Calculated properties

We ran r²SCAN on MgAg2HfSe4 in I-4 and found that its average volume per atom is 27.3 Å³ per atom.

When Sn4Ge4SeSTe6 in P-1 is calculated with PET-MAD-S 1.6 (machine-learned potential), the average volume per atom is 28.2 Å³ per atom.

When VNbO5 in Cc, No. 9 (uniaxial strain ∥ [010]: +3%) is calculated with r²SCAN, the average volume per atom is 11.4 Å³ per atom.

When SrSnO3 in Imma (-1% biaxial strain in the (100) plane) is calculated with rigid-ion Morse (force field), the average volume per atom is 13.2 Å³ per atom. As measured, unstrained SrSnO3 (Pnma) has a volume of 13.13 Å³/atom (diffraction).

We ran r²SCAN+D3(BJ) on α-tetrathiafulvalene (C6H4S4) (external pressure of 8 GPa) and found that its average volume per atom is 10.5 Å³ per atom. In experiments on C6H4S4 (P21/c) at ambient pressure, the volume is 14.38 Å³/atom (290 K, diffraction).

When Ga2Al6P6BiSb in Cm, No. 8 (external pressure of 1 GPa) is calculated with PET-OMAD-S (machine-learned potential), the average volume per atom is 22.2 Å³ per atom.

We ran GGA-PBEsol on tetragonal TiCaO3 (uniaxial strain ∥ [001]: -1.5%) and found that its average volume per atom is 11.0 Å³ per atom. In the lab, unstrained TiCaO3 (I4/mcm) shows a volume of 11.76 Å³/atom (298 K, diffraction).

When Sn2Si4GeC in Pm, No. 6 (external pressure of 4.5 GPa) is calculated with r²SCAN, the average volume per atom is 19.9 Å³ per atom.

When Bi2SnZn in Pmmn, No. 59 (uniaxial strain ∥ [001]: +2%) is calculated with r²SCAN, the average volume per atom is 27.6 Å³ per atom.

When rocksalt CdO is calculated with r²SCAN+rVV10, the average volume per atom is 13.0 Å³ per atom. Experimentally, it has a volume of 12.95 Å³/atom (diffraction).

We ran rVV10 on C6H4F4Br2N2 in P-1, No. 2 and found that its average volume per atom is 13.2 Å³ per atom.

When LuSF in P4/nmm, No. 129 is calculated with GGA-PBEsol, the average volume per atom is 15.0 Å³ per atom. Measurements on LuSF (R-3m) find a volume of 18.72 Å³/atom (diffraction).

When Sn3In3Co4 in P2/c, No. 13 is calculated with HSE, the average volume per atom is 17.1 Å³ per atom.

When KrF2 in Fm-3m, No. 225 (external pressure of 4 GPa) is calculated with PBEsol+D3(BJ), the average volume per atom is 16.0 Å³ per atom.

We ran MACE-MPA-0 (machine-learned potential) on NbNi in Pm-3m, No. 221 and found that its average volume per atom is 14.8 Å³ per atom.

When ordered BaSi0.25Ge0.75 in Cm, No. 8 is calculated with GGA-PBEsol, the average volume per atom is 31.2 Å³ per atom.

When Y4SrS5 in R-3m, No. 166 is calculated with GGA-PBEsol, the average volume per atom is 21.3 Å³ per atom.

When Ni4PtFeMn4 in P4/m, No. 83 is calculated with r²SCAN+rVV10, the average volume per atom is 12.6 Å³ per atom.

When Co2AgCu in Pmma is calculated with SevenNet-l3i5 (machine-learned potential), the average volume per atom is 13.1 Å³ per atom.

We ran rVV10 on VHf2SeS5 in Cm and found that its average volume per atom is 21.7 Å³ per atom.

When Hf2O3 in C2/m is calculated with HSE, the average volume per atom is 12.9 Å³ per atom.

We ran r²SCAN on Ni4Co3Fe in Immm, No. 71 and found that its average volume per atom is 10.8 Å³ per atom.

When Ni2CoCuIn2 in P3m1 (+1.5% biaxial strain in the (0001) plane) is calculated with GGA-PBEsol, the average volume per atom is 13.7 Å³ per atom.

We ran rigid-ion Morse (force field) on Ni2GeO4 in Fd-3m (+1.5% uniaxial strain along [110]) and found that its average volume per atom is 10.2 Å³ per atom.

When PtNi5Ru4 in Amm2, No. 38 is calculated with GGA-PBEsol, the average volume per atom is 12.1 Å³ per atom.

When ZnAgCuBr4 in P1, No. 1 is calculated with GFN1-xTB (tight binding), the average volume per atom is 29.6 Å³ per atom.

When In2Pd2Cu in P-3m1, No. 164 is calculated with MACE-MPA-0 (machine-learned potential), the average volume per atom is 18.9 Å³ per atom.

When AgSb in Cmcm, No. 63 is calculated with MACE-MPA-0 (machine-learned potential), the average volume per atom is 23.5 Å³ per atom.

We ran HSE on C4H7BrINTe2 in Cc (at 9 GPa) and found that its average volume per atom is 12.1 Å³ per atom.

When Al2Bi2BaO7 in R32, No. 155 is calculated with r²SCAN, the average volume per atom is 17.7 Å³ per atom.

We ran r²SCAN on V2PdAg in P4/mmm and found that its average volume per atom is 14.4 Å³ per atom.

When monoclinic BiBaO3 in C2/m, No. 12 is calculated with r²SCAN, the average volume per atom is 16.6 Å³ per atom. When BiBaO3 (C2/m) is measured, the volume is 16.35 Å³/atom (diffraction).